Calculated properties

With PET-OMAD-S (machine-learned potential), we obtain for ordered Ba$_2$NCl$_{0.2}$Br$_{0.8}$ (R$\bar{3}$m) (+0.75% uniaxial strain along [11-20]) an atomic volume of 28.2 Å^3/atom.
With MACE-MPA-0 (machine-learned potential), we obtain for LaHfNO2 (I212121) an atomic volume of 14.0 Å^3/atom.
With PET-MAD-S 1.6 (machine-learned potential), we obtain for Y2Sc4InN7 (R3m) an atomic volume of 12.4 Å^3/atom.
Calculations on W$_3$Zr$_2$N$_5$ (R$\bar{3}$m) (at 20 GPa) with r²SCAN yield an atomic volume of 10.2 Å^3/atom.
With MS2, we obtain for β′-ZnAg an atomic volume of 15.2 Å^3/atom. In the lab, it shows a volume of 15.72 Å³/atom (diffraction).
With PBE, we obtain for Al$_2$CuRuNi$_2$ (P$\bar{4}$m2) (at 20 GPa) an atomic volume of 13.6 Å^3/atom.
With PET-OMAD-S (machine-learned potential), we obtain for Hg$_3$Pd$_7$Ba$_2$O$_{14}$ (C2/m) an atomic volume of 13.8 Å^3/atom. In experiments on it, the volume is 13.79 Å³/atom (diffraction).
Calculations on Al$_4$SnZnO$_8$ (C2/m) with PBEsol yield an atomic volume of 10.6 Å^3/atom.
Calculations on AgP$_2$SbSe$_6$ (C2) with PBE+D3(BJ) yield an atomic volume of 25.0 Å^3/atom.
With PET-MAD-S 1.6 (machine-learned potential), we obtain for zircon (ZrSiO$_4$) an atomic volume of 10.9 Å^3/atom. In experiments on it, the volume is 10.90 Å³/atom (diffraction).
Calculations on Sn$_3$Pt$_2$ (P6$_3$/mmc) with PET-OMat-S (machine-learned potential) yield an atomic volume of 22.4 Å^3/atom. Measurements on it find a volume of 21.08 Å³/atom (diffraction).
Calculations on AuCs (Pm$\bar{3}$m) with LDA yield an atomic volume of 32.8 Å^3/atom. Experiment gives it a volume of 38.71 Å³/atom (diffraction).
Calculations on ordered In$_{0.875}$Al$_{0.125}$N (P$\bar{4}$2m) with PBE+D3(BJ) yield an atomic volume of 15.2 Å^3/atom.
Calculations on ordered Sn$_{0.375}$Ge$_{0.625}$ (P3m1) (+1% uniaxial strain along [1-100]) with PET-OMat-S+D3(BJ) (machine-learned potential) yield an atomic volume of 27.8 Å^3/atom.
Calculations on SnSrHfTiO6 (F-43m) with MACE-MPA-0 (machine-learned potential) yield an atomic volume of 13.2 Å^3/atom.
Calculations on ordered Ba$_{0.25}$Sr$_{0.75}$F$_2$ (C2/m) with PBEsol yield an atomic volume of 16.8 Å^3/atom.